Computed values

Task: estimate the GGA-PBE result for the (111) surface of face-centered cubic elemental ruthenium (film thickness 10.9 Å) (remark: doubtful: it includes the strain energy of another functional's geometry).
Answer: surface energy 2.38 J/m2

Q: What does r²SCAN give for an aluminum dopant on a germanium site in orthorhombic magnesium germanium diphosphide (MgGeP2) (Pna2_1) (on 1 of 8 sublattice sites)?
A: The lattice constant a is 6.715 Å, the lattice constant b is 8.120 Å, the lattice constant c is 6.505 Å, the mean distance from the doped site to its 4 nearest neighbours is 2.357 Å and the change in volume per atom is 0.135 %.

In experiments on Al2MgO4 (Fd-3m), the volume is 9.42 Å³/atom (diffraction).
Task: estimate the MACE-MPA-0 (machine-learned potential) result for Al2MgO4 spinel (Fd-3m).
Answer: volume 9.7 Å³/atom

Q: What does GGA-PBE give for a gold dopant on a nickel site in monoclinic NiPt2CoSi4 (Pm) (on 1 of 4 sublattice sites)?
A: The density of states within about 0.4 eV of the Fermi level is 0.310 states/eV per atom.

Q: What does GGA-PBEsol give for a neutral indium vacancy (site 3 of 4) in rhombohedral In4P3As (R3m) (biaxially strained by +1% in the (0001) plane ({111} in cubic notation), cell of 32 atoms)?
A: The calculated widest gap near the Fermi level is 0.236 eV and the calculated gap between filled and empty levels is 0.000 eV.

Q: What does GGA-PBEsol give for the (110) surface of tetragonal WVGe2Si2 (P4/mmm) (film thickness 4.6 Å)?
A: The work function is 4.54 eV.

Task: estimate the HSE06@PBE result for a 2D slab of rhombohedral In2TeSe (R3m) (3L) (remark: doubtful).
Answer: ionization potential 5.10 eV

Q: What does GGA-PBE give for P substituting for C in V2CN (P4/mmm) (1 in 8)?
A: The density of states within about 0.4 eV of the Fermi level is 0.684 states/eV per atom.

Task: estimate the GGA-PBEsol result for the (100) surface of Co2ZrSi2 (I4/mmm) (5.6 Å film).
Answer: work function 4.57 eV

Q: What does GGA-PBEsol give for Pt substituting for Co in NbCoSn (I-4m2) (under -1.5% of biaxial strain in the (001) plane, 1 in 8)?
A: The substitution energy is 0.28 eV.

Task: estimate the LDA result for orthorhombic B4N3As (Pmm2).
Answer: density of states within about 0.4 eV of the Fermi level 0.025 states/eV per atom

Q: What does vdW-DF-cx give for AlBNP (P-6m2) (remark: doubtful: the gap is so narrow that the bands may be crossed or inverted)?
A: The calculated band gap is 0.13 eV.